When AgTaO3 (R-3c) (temperature: 300) is calculated with Boltzmann equation in PET-MAD, on a structure that the potential relaxed and DFT didn't, the off-diagonal fraction κ_OD/κ_L at 300 K (phonon Boltzmann transport, MLFF) is 12 %, the fraction of the scattering of heat-carrying phonons arising from four-phonon (4ph) processes at 300 K in a Boltzmann transport calculation with a machine learning interatomic potential (MLIP) is 13 % and the Λ_50 at 300 K (phonon BTE, MLIP) is 6.7 nm. When Li2MgSnS4 (I-4) (start: r²SCAN) is calculated with GW (G0W0@r2SCAN), the calculated band gap is 4.4 eV. When Zr7TiO16 (P1) is calculated with r2SCAN meta-GGA, the maximum thickness-shear electromechanical coupling coefficient k² is 24.2 %, the maximum e31,f is 4.25 C m⁻² and the max. harvester FoM e31,f²/ε is 53.8 GPa. We ran HSE06 hybrid DFT on MgSbSe2I (C2/m) and found that its calculated minimum direct band gap is 1.97 eV. We ran r2SCAN+U on Na2MnI2Br2 (Cmmm) and found that its largest local moment is 4.59 μ_B, its magnetisation μ_0M is 0.00 T and its magnetic energy difference ΔE = E_other − E_FM (lowest-energy other order) is -1 meV per magnetic atom. We ran r2SCAN+rVV10, for the best-conducting or the mean polarisation on CaPt3P (P4/nmm) and found that its lowest plasmon energy ħω_p (highest-conductivity or averaged polarization) is 13.78 eV. When Ti5CuSb2 (I4/mcm) is calculated with r2SCAN meta-GGA, the mean atomic volume is 17 Å3/atom. When (NOF2)(BF4) (Cm) is calculated with the Bethe-Salpeter equation for an X-ray absorption spectrum (on r2SCAN's bands), the N K-edge XANES first-peak cross section (BSE) is 6.925 Mb. When Cu2ZrCl6 (P-1) is calculated with the Wannier-Mott model (on r2SCAN's masses and permittivity), the exciton binding energy in the hydrogenic Wannier model is 0.488 eV and the Wannier exciton Bohr radius a_X is 3.0 Å. When CaAl2Se4 (Cccm) is calculated with r2SCAN with independent particles and G0W0's gap, where absorption reaches 1 per μm (remark: by direct transitions alone, 0.24 eV above the indirect gap), the optical absorption edge taken at α = 1 μm⁻¹ is 4.78 eV. We ran DFT-LDA on ReRhPt (Pnma) and found that its ρ is 19.25 g/cm3 and its density of states at the Fermi energy is 0.61 per eV per atom. When TiRu3 (Pm-3m) is calculated with r2SCAN meta-GGA, the formation enthalpy is -0.2 eV atom⁻¹. When TaNbSe2Br2 (Pmn2_1) is calculated with r2SCAN meta-GGA, the effective mass of electrons is 0.68 m0. We ran HSE06 hybrid DFT on MgAl4O7 (R-3) and found that its calculated band gap is 6.3 eV. We ran r2SCAN meta-GGA on V2Ni (I4/mcm) and found that its calculated band gap is 0.0 eV. We ran DFT (PBEsol) on GeNb3Se3 (P6_3/m) and found that its formation enthalpy is -0.8 eV atom⁻¹. When ScMoRu2 (Fm-3m) is calculated with r2SCAN meta-GGA, the formation enthalpy is -0.2 eV atom⁻¹. When LaSeF (P63/mmc) is calculated with r2SCAN meta-GGA, the calculated minimum direct band gap is 2.14 eV. In the lab, LaSeF (P63/mmc) shows a band gap of 2.81 eV (powder, diffuse reflectance). When SrCa3Sb2O (Imm2) is calculated with r2SCAN, of the electrons alone, at long wavelengths, the refractive index is 2.752 and the birefringence is 0.077. When Li3Pt2Bi2 (P-4m2) is calculated with r2SCAN+rVV10, the total magnetic moment per atom is 0.0 μB/atom. When cubic perovskite YPd3B is calculated with r2SCAN meta-GGA, the formation enthalpy is -0.6 eV atom⁻¹. When La4PtZn (Pmn2_1) is calculated with r2SCAN meta-GGA, the formation enthalpy is -0.6 eV atom⁻¹. We ran DFT (PBE) on LiIn3 (P63/mmc) and found that its mean atomic volume is 24 Å3/atom. When NeCaF2 (Fm-3m) is calculated with r2SCAN meta-GGA, the ρ is 3.54 g/cm3 and the E_coh per atom is 3.95 eV atom⁻¹. We ran r2SCAN meta-GGA on Li2MoO4 (I-42m) and found that its formation enthalpy is -2.3 eV atom⁻¹. In the lab, Li2MoO4 (R-3) shows a formation enthalpy of -1520 kJ/mol (298.15 K, National Bureau of Standards evaluation of thermochemical measurements). When Sr2HgUO6 (R-3m) (temperature: 300) is calculated with r2SCAN meta-GGA, the max. principal κ_L (300 K, BTE, r2SCAN) is 6.70 W/m-K, the lattice thermal conductivity along the least conductive direction at 300 K (r2SCAN) is 5.86 W/m-K, the lattice thermal conductivity anisotropy κ_max/κ_min at 300 K (r2SCAN) is 1.1, the lattice contribution to the thermal conductivity at 300 K (directional average, single isotope per element, r2SCAN + BTE) is 6.45 W/m-K, the r2SCAN average phonon linewidth-to-frequency ratio at 300 K is 2.1 % and the four-phonon contribution to the total scattering rate of heat-carrying phonons at 300 K (BTE, r2SCAN) is 5 %. We ran r2SCAN+rVV10 on KCa2YO4 (Cm) and found that its mean atomic volume is 15 Å3/atom. We ran HSE06 hybrid DFT on InAlTeO6 (P312) and found that its calculated minimum direct band gap is 2.83 eV, its ρ is 6.44 g/cm3 and its energy above the convex hull of competing phases is 202 meV per atom. We ran DFT (PBEsol) on Ca2Pd (P-62m) and found that its ρ is 3.98 g/cm3 and its density of states at the Fermi energy is 0.48 per eV per atom. When GaSeI (R3m) is calculated with HSE06+D3, the mean atomic volume is 29 Å3/atom. When TlGa2Cl7 (C2) is calculated with r2SCAN meta-GGA, the total magnetic moment per atom is 0.0 μB/atom. We ran optB86b-vdW on CdHSI (Pmn2_1) and found that its formation enthalpy is -0.4 eV atom⁻¹.